crystal & space group & lab value & theory & result \\
\hline
Cr2VO6 & P2_1, monoclinic & - & r2SCAN+U+rVV10 & density 4.81 g/cm³; energy above competing phases 16 meV/atom; states at Fermi level 0.06 per eV per atom \\
LaMn2AsF4 & Pmmm, orthorhombic & - & r2SCAN+U & volume 21 Å³ per atom \\
Ba3AgZnP3 & P2_1/m, monoclinic & - & r2SCAN+rVV10 & volume 28 Å³ per atom \\
LuUO4 & I4_1/amd, tetragonal & - & r²SCAN & density 10.71 g/cm³; cohesive energy 7.25 eV/atom \\
Hg7Ga11Ge7P25 & P1, triclinic & - & HSE06 & calculated least direct gap 1.40 eV \\
RbNbSe2 & P6_3/mmc, hexagonal & - & HSE06+D3 & net moment 0.0 μB per atom \\
Sr2ThTe4 & I-42d, tetragonal & - & r2SCAN+rVV10 & energy of formation -1.7 eV per atom \\
LaOs2Si2B & P4/mmm, tetragonal & - & r²SCAN & energy of formation -0.6 eV per atom \\
Mn5Co3Sb4 & R3m, rhombohedral & - & r²SCAN & volume 17 Å³ per atom \\
CrB2 & R-3m, rhombohedral & CrB2 (P6/mmm): density 5.2 g/cm³ & PBE & density 5.20 g/cm³; energy above competing phases 1 meV/atom; cohesive energy 5.96 eV/atom; states at Fermi level 0.41 per eV per atom \\
β-PtO2 & Pnnm, orthorhombic & - & PBE & shear modulus 90 GPa; Young's modulus 235 GPa \\
Ba5Sn3 & I4/mcm, tetragonal & - & r²SCAN & density 4.90 g/cm³; cohesive energy 3.27 eV/atom; states at Fermi level 0.21 per eV per atom \\
BaP2 & C2/c, monoclinic & - & r2SCAN+rVV10 & density 3.97 g/cm³; cohesive energy 4.10 eV/atom \\
D022 TaPd3 & I4/mmm, tetragonal & formation enthalpy -144.4 kJ/mol (direct synthesis calorimetry at 1473 K) & PBE & energy of formation -0.5 eV per atom \\
NiGaF6 & P-1, triclinic & - & r2SCANh & calculated band gap 2.0 eV \\
Ba2CrWO6 & I4/mmm, tetragonal & - & r2SCAN+U+rVV10 & energy of formation -2.8 eV per atom \\